Calculated properties

rock-salt calcium monotelluride in Fm-3m, (001) slab, film 12.6 angstroms in thickness by hybrid DFT (HSE06) → E_vac − E_VBM 5.14 eV
δ′-Ti2N in I41/amd, (001) surface, 8.9 Å film by BLYP (remark: doubtful: it includes the strain energy of another functional's geometry) → surface energy σ 1.46 J m⁻²
Cu2GaAlO4 in P-3m1, Pb_Ga defect, sublattice concentration 1/4 by revPBE (remark: doubtful: it includes the strain energy of another functional's geometry) → substitution energy E_sub 4.94 eV
BiSbS3 in R3m by PBE0@PBE → calculated bandgap 1.32 eV
1T-tantalum disulphide, free-standing 2D crystal, thickness 1 layer by PBE+D3(BJ) → electron work function 5.03 eV [experiment: TaS2 (P-3m1): work function 5.2 eV]
antimony(III) sulfide (Sb2S3) in C2/m, free-standing 2D crystal, 2-layer by PBE+D3(BJ) → cleavage energy 0.31 J m⁻²
HgZnSSe in R3m, (11-20) slab, film 6.2 angstroms in thickness by DFT-PBE → mean NN distance 2.390 Å, geometric slab thickness excluding atomic radii 4.510 Å, shortest interatomic distance d_min 2.279 Å
HfFeGe in P-62m, (10-10) surface, 11.2 Å film by DFT-PBEsol → N(E) within ~0.2 eV of EF 0.778 states/eV per atom, maximum spin magnetic moment on a single atom 2.000 μB
Zr3CN2 in P-1, O_N defect (site 1 of 3), sublattice concentration 1/8 by TPSS → N(E) within ~0.4 eV of EF 0.283 states/eV per atom
GaAlAsSb in R3m, Te_As defect, sublattice concentration 1/7 by DFT-PBEsol → substitution energy E_sub 0.79 eV
calcium pernitride (CaN2) in I4/mmm, (100) slab, film 7.2 angstroms in thickness by DFT-PBEsol (remark: doubtful: it includes the strain energy of another functional's geometry) → surface energy σ 0.65 J m⁻²
BiSb3Se2S4 in Pm by rev-vdW-DF2 → ρ_calc 5.552 g/cm3, mean NN distance 2.739 Å, lattice constant a 6.911 Å, cell parameter along the b axis 3.986 Å, lattice parameter c 18.85 Å, conventional-cell β 97.50 deg
MgMn6Sn3Ge3 in P-6m2 by DFT-PBEsol → N(E) within ~0.4 eV of EF 0.628 states/eV per atom, spin polarization near the Fermi level -9.43 %, maximum spin magnetic moment on a single atom 2.180 μB, enthalpy of mixing ΔH_mix from the P6/mmm end members MgMn6Sn6 and MgMn6Ge6 62.19 meV per atom
GaAlN2 in Pmc21, (010) slab, film 10.9 angstroms in thickness by DFT-PBEsol → E_vac − E_VBM 5.89 eV
chromic anhydride (CrO3) in Ama2 by PBE+D3(BJ) → calculated widest DOS gap near the Fermi level EF 2.044 eV, calculated E_gap (HOMO-LUMO) 2.044 eV [experiment: optical gap 2.0 eV (crystalline)]
In2Al2P3As in Cm by DFT-PBE (remark: doubtful) → average ε∞ 10.05, long-wavelength index of refraction (isotropic average) 3.171
SnGe3SSe3 in Pm, As_Se defect (next to 2 Ge and 1 Sn), sublattice concentration 1/12 by r2SCAN+rVV10 → calculated widest DOS gap near the Fermi level EF 0.638 eV, calculated E_gap (HOMO-LUMO) 0.000 eV
WMoS2Te2 in P3m1, In_Mo defect (next to 6 Te), dopant: In, 16.7% by HSEsol (remark: doubtful: the k-mesh, or the interpolation on it, may be too coarse) → net spin magnetization integrated over the cell 2.999 μB, maximum spin magnetic moment on a single atom 0.951 μB
TaSiC2 in P63mc, N_C defect (next to 3 Si and 1 Ta), dopant: N, 6.25% by DFT-PBEsol → N(E) within ~0.4 eV of EF 0.393 states/eV per atom
niobium(III) nitride (NbN), thin (10-10)-oriented layer, thickness of about 8 Å, with substitution of the outermost Nb by Mo by DFT-PBE → mean NN distance 2.147 Å, thickness between the outermost atoms 6.306 Å, first-neighbor distance from a substitutional site to the film's host atoms 2.111 Å
TiAl in P-3m1, (10-10) surface, 7.7 Å film by DFT-PBEsol → electron work function 4.02 eV
GeSi3C3Sn in P3m1 by DFT (r2SCAN) → N(E) within ~0.2 eV of EF 0.147 states/eV per atom
Ga2TeSe in R3m, free-standing 2D crystal, 3-layer by revPBE+D3(BJ) → cleavage energy 0.52 J m⁻²
yttrium monoaluminate (YAlO3) in R-3c by DFT-PBE → heat of formation -3.27 eV/atom [experiment: YAlO3 (perovskite, Pnma): formation enthalpy -1813.4 kJ/mol (298 K)]
MgLaGa in P31m, neutral La-on-Ga antisite (next to 6 La and 3 Mg), 27-atom cell, from the pure elements by PET-OMat-S (machine-learned potential) → defect formation energy 2.68 eV
MgCu2Sn in P63/mmc, Pb_Sn defect, sublattice concentration 1/6 by MACE-MPA-0 (machine-learned potential) → substitution energy E_sub 0.73 eV
barium ferroniobate (Ba2FeNbO6) in P4/mmm, La_Ba defect, dopant: La, 12.5% by WC (remark: not the ground state) → N(E) within ~0.4 eV of EF 0.228 states/eV per atom, spin polarization near the Fermi level -43.18 %, net spin magnetization integrated over the cell 16.24 μB, maximum spin magnetic moment on a single atom 3.439 μB
GeSi15 in Amm2, B_Si defect (site 10 of 11), sublattice concentration 1/30 by DFT-PBEsol → substitution energy E_sub 0.77 eV
In4TeSe2S in Cm by DFT-PBE → mh* (harmonic average over directions) 0.205 mₑ
L11 NiCu in R-3m, (10-10) surface, 4.3 Å film by vdW-DF-C09 (remark: doubtful: it includes the strain energy of another functional's geometry) → surface energy σ 2.84 J m⁻²
NbWTe3S, free-standing 2D crystal by WC (remark: doubtful: it includes the strain energy of another functional's geometry) → mixing energy relative to isostructural NbWS4 and NbWTe4 sheets 20.37 meV per atom
β-GaS in P63/mmc, neutral Ga interstitial, 32-atom cell, Ga-rich by PBE+D3(BJ) (remark: doubtful) → defect formation energy 1.62 eV